Task: estimate the PET-OMat-S (machine-learned potential) result for ordered Sc0.4In0.4Ga0.2N [R3m] (+3% uniaxial strain along [0001]).
Answer: total energy per atom referenced to zero strain 10.74 meV per atom and σ_uniaxial (tensile > 0) 9.881 GPa

Q: What does GW (G0W0@PBEsol) give for ordered Ge0.25Si0.75 [P-4m2]?
A: The calculated minimum direct band gap is 1.104 eV.

Task: estimate the PBEsol result for AgAlO2 [Pna2_1] (+1.2% biaxial strain in the (010) plane) (remark: doubtful).
Answer: ⟨ε∞⟩ 4.473 and n∞ (orientational average) 2.115

Q: What does PET-OMat-S (machine-learned potential) give for ordered Cd0.5Zn0.5Te [P-4m2]?
A: The lowest zone-center optical phonon frequency (negative if imaginary) is 43.55 cm^-1.

Q: What does B3LYP give for Sc2YAlN4 [Cm] (on the lattice of Sc2AlInN4)?
A: The calculated minimum direct band gap is 2.793 eV.

Task: estimate the r²SCAN result for ordered Zr0.4Ti0.6N [C2/m] (at 3 GPa).
Answer: longest Zr bond length in the first coordination shell 2.287 Å and volume change -1.107 %

Task: estimate the LDA result for chalcopyrite AgInSe2 (+2% biaxial strain in the (001) plane).
Answer: calculated bandgap 0.00 eV
Experiment gives unstrained AgInSe2 (I-42d) a band gap of 1.22 eV (single crystal, 295 K, optical absorption edge).

Task: estimate the r²SCAN result for ordered K0.5Na0.5H2N [Pm] (at 3 GPa).
Answer: longest N bond length in the first coordination shell 1.023 Å and volume change -15.03 %

Q: What does r²SCAN give for MgLaYO4 [I4mm] (at 2 GPa)?
A: The conduction-band effective mass is 0.54 m_e.

Task: estimate the PBE+D3(BJ) result for tetragonal GeS2 [I-42d] (-0.5% biaxial strain in the (110) plane).
Answer: directionally averaged hole effective mass (harmonic mean) 0.572 m_e, total energy per atom referenced to zero strain 0.202 meV per atom and average in-plane normal stress (+ tensile, − compressive) -0.264 GPa

Q: What does PBEsol give for Co6PtNi [P-6m2] (+2% uniaxial strain along [11-20])?
A: The magnetic moment is 1.37 μB per atom.

Task: estimate the r²SCAN result for LiOH [R3m] (-4.5% uniaxial strain along [0001]) (remark: without LO-TO splitting).
Answer: highest phonon wavenumber at q = 0 (without LO–TO splitting) 3728 cm^-1
Experimentally, unstrained LiOH (P4/nmm) has a highest zone-centre phonon of 3678 cm⁻¹ (powder, infrared absorption).

Task: estimate the PBE result for ScInGaN3 [P-3m1] (on the lattice of ScInAlN3) (remark: doubtful).
Answer: low-frequency dielectric constant 41.7

Task: estimate the PET-OMat-S (machine-learned potential) result for BaLaFe2O6 [R32].
Answer: V/N 12.7 Å³/atom

Q: What does HSE06@PBE give for Si8CGe7 [C2] (-0.75% biaxial strain in the (001) plane)?
A: The calculated bandgap is 0.89 eV.

Q: What does PBEsol give for PtNiAl3 [P3m1]?
A: The lattice constant a is 4.109 Å, the cell length c is 5.040 Å, the volumetric mass density is 7.542 g/cm³ and the mean nearest-neighbor separation is 2.472 Å.